Task: estimate the r²SCAN result for orthorhombic V$_2$Cu$_3$Pd$_3$ intermetallic in Fmmm.
Answer: average DOS within approximately ±0.2 eV of the Fermi level 0.669 states/eV per atom, spin polarization near the Fermi level 84.43 %, G$_{Hill}$ 49.21 GPa, E$_{VRH}$ 133.6 GPa, largest local spin magnetic moment μ$_{spin}$ 2.190 Bohr magnetons and Poisson's ratio ν$_H$ in the Hill approximation 0.357

Q: What does r²SCAN give for tetragonal cobalt germanide (CoGe$_2$) in P4$_2$/mnm?
A: The average DOS within approximately ±0.2 eV of the Fermi level is 0.438 states/eV per atom.

Q: What does WC give for tetragonal hafnium copper antimonide (HfCu$_6$Sb) in P4/mmm?
A: The average DOS within approximately ±0.2 eV of the Fermi level is 0.359 states/eV per atom.

Task: estimate the GGA-PBEsol result for tetragonal copper titanium antimonide (CuTi$_2$Sb$_3$) in P-4m2.
Answer: average DOS within approximately ±0.2 eV of the Fermi level 0.773 states/eV per atom, G$_{Hill}$ 58.53 GPa, E$_{VRH}$ 148.3 GPa, single-crystal elastic constant C11 167.3 GPa, single-crystal elastic constant C12 89.25 GPa and single-crystal elastic constant C13 66.07 GPa

Q: What does r²SCAN give for tetragonal Fe$_4$CoPd$_2$Ni intermetallic in I4/mmm (+1.2% isotropic strain within the (001) plane)?
A: The average DOS within approximately ±0.2 eV of the Fermi level is 0.828 states/eV per atom, the spin polarization near the Fermi level is -70.68 %, the largest local spin magnetic moment μ$_{spin}$ is 3.172 Bohr magnetons, the orbital moment of the most magnetic element is 0.061 Bohr magnetons, the strain energy is 1.337 meV per atom and the mean in-plane stress σ$_∥$ (positive = tensile) is 1.467 GPa.

Task: estimate the r²SCAN result for tetragonal Co$_2$PdNi$_4$ intermetallic in I4mm.
Answer: average DOS within approximately ±0.2 eV of the Fermi level 0.990 states/eV per atom, spin polarization near the Fermi level -71.78 % and largest local spin magnetic moment μ$_{spin}$ 1.992 Bohr magnetons

Q: What does r²SCAN give for orthorhombic Mg$_5$Zn intermetallic in Amm2 (ε$_{biax}$ = +3% in the (100) plane, all other strains zero)?
A: The average DOS within approximately ±0.2 eV of the Fermi level is 0.329 states/eV per atom, the strain energy is 11.87 meV per atom and the mean in-plane stress σ$_∥$ (positive = tensile) is 2.782 GPa.

Q: What does r²SCAN give for tetragonal hafnium iron platinum silicide (HfFePtSi$_2$) in I-4m2 (at the lattice parameters of HfFeNiSi$_2$)?
A: The average DOS within approximately ±0.2 eV of the Fermi level is 0.356 states/eV per atom.

Q: What does LDA give for orthorhombic Pd$_4$In intermetallic in Imma (at the lattice parameters of Au$_4$In)?
A: The average DOS within approximately ±0.2 eV of the Fermi level is 0.948 states/eV per atom.

Q: What does GGA-PBEsol give for rhombohedral CrFe$_3$ intermetallic in R-3m?
A: The average DOS within approximately ±0.2 eV of the Fermi level is 1.135 states/eV per atom, the mean magnitude of the group velocity on the Fermi surface is 3.047 10⁵ m/s, the spin polarization near the Fermi level is 21.96 % and the largest local spin magnetic moment μ$_{spin}$ is 1.963 Bohr magnetons.

Task: estimate the MS2 result for HfN in P-62m (-3% biaxial strain in the (0001) plane) (remark: doubtful: the average over energy may be far from the value at the Fermi level itself, and can even change the other way).
Answer: average DOS within approximately ±0.2 eV of the Fermi level 0.481 states/eV per atom

Q: What does LDA give for hexagonal Nb$_4$Ga$_3$ intermetallic in P6/mmm?
A: The average DOS within approximately ±0.2 eV of the Fermi level is 0.820 states/eV per atom.

Task: estimate the r²SCAN result for rhombohedral LaCa$_6$ intermetallic in R-3.
Answer: average DOS within approximately ±0.2 eV of the Fermi level 1.470 states/eV per atom

Q: What does GGA-PBEsol give for Co5Ni3 in Cmmm (+2.25% uniaxial strain along [100], other dimensions held)?
A: The average DOS within approximately ±0.2 eV of the Fermi level is 1.132 states/eV per atom, the spin polarization near the Fermi level is -73.61 %, the largest local spin magnetic moment μ$_{spin}$ is 1.670 Bohr magnetons, the strain energy is 4.960 meV per atom and the tension-positive uniaxial stress is 6.702 GPa.

Task: estimate the r2SCAN+SOC result for trigonal niobium molybdenum magnesium carbide (NbMoMgC) in P-3m1.
Answer: average DOS within approximately ±0.2 eV of the Fermi level 0.612 states/eV per atom

Task: estimate the HSE06 result for Ni5PbSi in P4/mmm (on the lattice of Ni5GeSi).
Answer: average DOS within approximately ±0.2 eV of the Fermi level 0.124 states/eV per atom

Task: estimate the optB88-vdW result for hexagonal Pd$_2$AgCu$_2$In intermetallic in P-6m2.
Answer: average DOS within approximately ±0.2 eV of the Fermi level 0.337 states/eV per atom

Q: What does rev-vdW-DF2+SOC give for trigonal MnP$_2$Se$_2$ in P-3m1?
A: The average DOS within approximately ±0.2 eV of the Fermi level is 0.598 states/eV per atom, the largest local spin magnetic moment μ$_{spin}$ is 2.151 Bohr magnetons and the maximum on-site orbital magnetic moment (absolute value) is 0.019 Bohr magnetons.

Q: What does r²SCAN give for hexagonal Mg$_2$Ga intermetallic in P-62m?
A: The average DOS within approximately ±0.2 eV of the Fermi level is 0.291 states/eV per atom and the total energy with respect to the P-62c structure is -3.48 meV per atom.

Q: What does MS1 give for tetragonal MnNi$_6$In intermetallic in P4/mmm?
A: The average DOS within approximately ±0.2 eV of the Fermi level is 0.442 states/eV per atom, the spin polarization near the Fermi level is -10.82 % and the largest local spin magnetic moment μ$_{spin}$ is 3.587 Bohr magnetons.

Q: What does GGA-PBEsol give for hexagonal tantalum copper silicide (TaCuSi) in P6$_3$/mmc (at the lattice parameters of HfCuSi)?
A: The average DOS within approximately ±0.2 eV of the Fermi level is 0.412 states/eV per atom, the G$_{Hill}$ is 60.76 GPa, the E$_{VRH}$ is 159.4 GPa, the single-crystal elastic constant C11 is 234.4 GPa, the single-crystal elastic constant C12 is 91.16 GPa and the single-crystal elastic constant C13 is 122.5 GPa.

Task: estimate the MS-PBEl result for Mn3As in Cmcm (remark: not the ground state).
Answer: average DOS within approximately ±0.2 eV of the Fermi level 0.733 states/eV per atom, spin polarization near the Fermi level -28.69 % and largest local spin magnetic moment μ$_{spin}$ 3.952 Bohr magnetons

Q: What does GGA-PBEsol give for tetragonal Ru$_3$Ni intermetallic in P4/mmm?
A: The average DOS within approximately ±0.2 eV of the Fermi level is 1.344 states/eV per atom, the mean magnitude of the group velocity on the Fermi surface is 3.826 10⁵ m/s, the G$_{Hill}$ is 166.3 GPa, the E$_{VRH}$ is 422.8 GPa, the Poisson's ratio ν$_H$ in the Hill approximation is 0.271 and the v$_L$ (polycrystal) is 6.690 km s⁻¹.

Task: estimate the GGA-PBEsol result for cubic MoNi$_7$ intermetallic in Fm-3m.
Answer: average DOS within approximately ±0.2 eV of the Fermi level 1.346 states/eV per atom and spin polarization near the Fermi level -21.01 %

Q: What does r²SCAN give for Sc5Al3 in P4/mmm?
A: The average DOS within approximately ±0.2 eV of the Fermi level is 0.769 states/eV per atom.

Q: What does optB88-vdW give for 2H-TaS$_2$ (+1% isotropic strain within the (0001) plane)?
A: The average DOS within approximately ±0.2 eV of the Fermi level is 0.847 states/eV per atom, the strain energy is 3.423 meV per atom and the mean in-plane stress σ$_∥$ (positive = tensile) is 2.583 GPa.

Q: What does HISS give for rhombohedral Nb$_2$V$_3$Mo intermetallic in R-3m?
A: The average DOS within approximately ±0.2 eV of the Fermi level is 0.253 states/eV per atom.

Q: What does GGA-PBEsol give for FeAl in Pm-3m (+2% uniaxial strain along [110], other dimensions held)?
A: The average DOS within approximately ±0.2 eV of the Fermi level is 1.122 states/eV per atom, the mean magnitude of the group velocity on the Fermi surface is 3.069 10⁵ m/s, the spin polarization near the Fermi level is -74.88 %, the largest local spin magnetic moment μ$_{spin}$ is 0.746 Bohr magnetons, the strain energy is 5.017 meV per atom and the tension-positive uniaxial stress is 6.768 GPa.
As measured, unstrained FeAl (Pm-3m) has an ordered moment of 0 μB (for Fe).

Q: What does GGA-PBEsol give for Sc2InSe in R-3m (-1.5% uniaxial strain along [11-20])?
A: The average DOS within approximately ±0.2 eV of the Fermi level is 0.542 states/eV per atom, the mean magnitude of the group velocity on the Fermi surface is 3.926 10⁵ m/s, the strain energy is 1.131 meV per atom and the tension-positive uniaxial stress is -1.134 GPa.

Q: What does OFR2 give for monoclinic HfZr$_3$Ni$_2$Ge$_2$Si$_2$ in Cm (under an applied pressure of 2.5 GPa)?
A: The average DOS within approximately ±0.2 eV of the Fermi level is 0.567 states/eV per atom.

Task: estimate the LAK result for tetragonal Cr$_4$Mg intermetallic in I4/m.
Answer: average DOS within approximately ±0.2 eV of the Fermi level 0.764 states/eV per atom

Q: What does r2SCAN+rVV10 give for trigonal Ta$_2$HfS$_2$Se$_4$ in P3m1?
A: The average DOS within approximately ±0.2 eV of the Fermi level is 0.585 states/eV per atom.